Computed values

| compound | symmetry | theory | remark | result | experiment |
|---|---|---|---|---|---|
| Pd$_2$Si (palladium silicide) | P$\bar{6}$2m | PBE0 | - | unit cell dimension a 6.446 Å; c-axis length 3.499 Å | a = 6.528, c = 3.437 Å (Fe2P type (C22), Si-rich limit) |
| bcc Mo | - | r2SCAN+D4 | - | unit cell dimension a 3.144 Å | a = 3.147 Å (bcc, high-purity compact metal) |
| monoclinic CuO | C2/c | r2SCAN+U | - | unit cell dimension a 4.477 Å; b-axis length 3.672 Å; c-axis length 5.174 Å; angle between the a and c axes 93.75 ° | a = 4.684, b = 3.423, c = 5.129 Å (monoclinic tenorite, 300 K, X-ray diffraction, on the paper's own axes) |
| Cu2MnAl Heusler alloy | Fm-3m | rVV10 | - | unit cell dimension a 5.942 Å | a = 5.98 Å (cF16) |
| half-Heusler MnNiSb | F-43m | PBE+D3 | - | unit cell dimension a 5.841 Å | a = 5.929 Å (C1_b) |
| Ru$_2$VSi (ruthenium vanadium silicide) | Fm$\bar{3}$m | revPBE | - | unit cell dimension a 5.956 Å | - |
| Nb3Br8 | R-3m | vdW-DF2 | - | unit cell dimension a 7.341 Å; c-axis length 40.531 Å | a = 7.08, c = 38.975 Å (β) |
| half-Heusler HoNiSb | - | r2SCANh | - | unit cell dimension a 6.274 Å | a = 6.262 Å (powder) |
| Cs2HgSn3S8 | P212121 | BLYP | it relaxed far from the starting structure | unit cell dimension a 8.111 Å; b-axis length 14.452 Å; c-axis length 18.947 Å | a = 7.667, b = 12.341, c = 17.901 Å (293 K, diffraction, on the paper's own axes) |
| K$_2$AgVS$_4$ (potassium silver vanadium sulfide) | Fddd | rev-vdW-DF2 | - | unit cell dimension a 5.761 Å; b-axis length 12.819 Å; c-axis length 21.997 Å | a = 5.807, b = 12.939, c = 22.296 Å (diffraction, on the paper's own axes) |
| cubic ZrO$_2$ | - | SCAN | - | unit cell dimension a 5.087 Å | a = 5.07 Å (fluorite) |
| MnPS$_3$ | C2/m | DFT (PBEsol) | - | unit cell dimension a 5.948 Å; b-axis length 10.310 Å; c-axis length 6.862 Å | a = 6.077, b = 10.55, c = 6.805 Å (monoclinic layered, powder XRD, on the paper's own axes) |